First-principles data

ordered Si<sub>0.5</sub>Ge<sub>0.5</sub> (I-4m2) was studied in PET-OMAD-S (machine-learned potential), where its volume per atom equals 16.6 Å3/atom. LaAuGe (P6<sub>3</sub>mc) was studied in DFT (r2SCAN), where its volume per atom equals 23.9 Å3/atom. Experiment gives it a volume of 23.45 Å³/atom (diffraction). Mg<sub>2</sub>Cd<sub>4</sub>ZnS<sub>7</sub> (R-3m) was studied in DFT (r2SCAN), where its volume per atom equals 18.9 Å3/atom. Bi2ScAlO6 (P-6m2) was studied in DFT (LDA), where its volume per atom equals 13.4 Å3/atom. BiInO2Se (I4mm) was studied in SevenNet-l3i5 (machine-learned potential), where its volume per atom equals 17.9 Å3/atom. CoPt2NiSi4 (Pm) (at 3 GPa) was studied in MACE-MPA-0 (machine-learned potential), where its volume per atom equals 13.3 Å3/atom. Ti<sub>2</sub>TaNbCo<sub>8</sub> (R3m) (P = 7.5 GPa) was studied in PET-OMat-S (machine-learned potential), where its volume per atom equals 12.0 Å3/atom. TiNiSi (P-62m) was studied in RPBE, where its volume per atom equals 13.6 Å3/atom. In the lab, TiNiSi (Pnma) shows a volume of 13.19 Å³/atom (diffraction). BaCaTi<sub>2</sub>O<sub>6</sub> (Fm-3m) ((001) biaxial strain, ε = +2.4%) was studied in rigid-ion Morse (force field), where its volume per atom equals 12.5 Å3/atom. Within rigid-ion Morse (force field), BST50 (Amm2) (P = 8 GPa) is found to have a volume per atom of 11.9 Å3/atom. Mn<sub>2</sub>PtNi<sub>5</sub> (Pmmm) (+2% uniaxial deformation along [100]) was studied in DFT-PBEsol, where its volume per atom equals 11.5 Å3/atom. Within DFT-PBEsol, HfSnO<sub>4</sub> (Pmmm) is found to have a volume per atom of 12.3 Å3/atom. Within DFT-PBE, Sr2Pt5Cd5 (P-6m2) is found to have a volume per atom of 21.7 Å3/atom. L12 Ni<sub>3</sub>Ge (P = 8 GPa) was studied in DFT-PBEsol, where its volume per atom equals 10.6 Å3/atom. PbAl<sub>2</sub>SnO<sub>6</sub> (P4/mmm) (P = 1.5 GPa) was studied in CHGNet 0.3.0 (machine-learned potential), where its volume per atom equals 10.6 Å3/atom. MgHgBi (F-43m) was studied in SevenNet-0 (machine-learned potential), where its volume per atom equals 28.8 Å3/atom.